Calculations on Zr2VRu3Si3 [Amm2] (+1% biaxial strain in the (001) plane) with SevenNet-0 (machine-learned potential) yield a volume of 15.5 Å³ per atom. With PBEsol, we obtain for MnSe2 [Pa-3] (+1% biaxial strain in the (001) plane) (remark: not the ground state) a density of states within about 0.4 eV of the Fermi level of 0.747 states/eV per atom, a spin polarisation near the Fermi level of -84.37 %, a largest spin moment on one atom of 1.131 μB, an energy relative to the unstrained cell of 3.157 meV/atom and a mean in-plane stress, positive in tension of 3.074 GPa. When unstrained MnSe2 (pyrite, Pa-3) is measured, the ordered moment is 5 μB (for Mn). Calculations on CaMg2Sb2 [P-3m1] (+2.4% biaxial strain in the (10-10) plane) with PET-MAD-S 1.6 (machine-learned potential) yield a volume of 29.4 Å³ per atom. In experiments on unstrained CaMg2Sb2 (P-3m1), the volume is 28.51 Å³/atom (diffraction). Calculations on LiAgNb₂O₆ [R3, #146] (+3.6% equibiaxial strain in (0001)) with GLLB-SC (remark: doubtful) yield a mean electron mass of 2.12 electron masses.